{"compound": "orthorhombic TaCaNaSeS3", "space_group": "Pnma", "method": "r2SCAN+rVV10", "V/N [Å3/atom]": 26.7}
{"compound": "rhombohedral Zr2N2ICl", "space_group": "R3m", "method": "r2SCAN+rVV10", "V/N [Å3/atom]": 19.2}
{"compound": "trigonal RuCa2Br6", "space_group": "P-31m", "method": "DFT (r2SCAN)", "V/N [Å3/atom]": 28.1}
{"compound": "hexagonal La2CCl", "space_group": "P6_3/mmc", "method": "DFT (r2SCAN)", "V/N [Å3/atom]": 23.8, "measured": "La2CCl (R-3m): volume 23.54 Å³/atom (diffraction)"}
{"compound": "Ca2PbMoO6", "space_group": "Pc", "method": "DFT (r2SCAN)", "V/N [Å3/atom]": 13.7}
{"compound": "hexagonal TlHgSb", "space_group": "P6_3/mmc", "method": "r2SCAN+rVV10", "V/N [Å3/atom]": 27.1}
{"compound": "tetragonal LuB2C2", "space_group": "P4/mbm", "method": "r2SCAN+rVV10", "V/N [Å3/atom]": 9.6, "measured": "volume 9.76 Å³/atom (diffraction)"}
{"compound": "tetragonal NaBrCl4", "space_group": "I4/mcm", "method": "DFT (r2SCAN)", "V/N [Å3/atom]": 25.8}
{"compound": "SrAu3Ge", "space_group": "I4mm", "method": "DFT (r2SCAN)", "V/N [Å3/atom]": 22.3, "measured": "SrAu3Ge (P4/nmm): volume 21.63 Å³/atom (295 K, diffraction)"}
{"compound": "trigonal ScLiB2C2", "space_group": "P-3m1", "method": "DFT (r2SCAN)", "V/N [Å3/atom]": 8.4}
{"compound": "monoclinic Ge2OHBr", "space_group": "Cm", "method": "r2SCAN+rVV10", "V/N [Å3/atom]": 21.1}
{"compound": "cubic IrYTe", "space_group": "F-43m", "method": "DFT (r2SCAN)", "V/N [Å3/atom]": 23.2}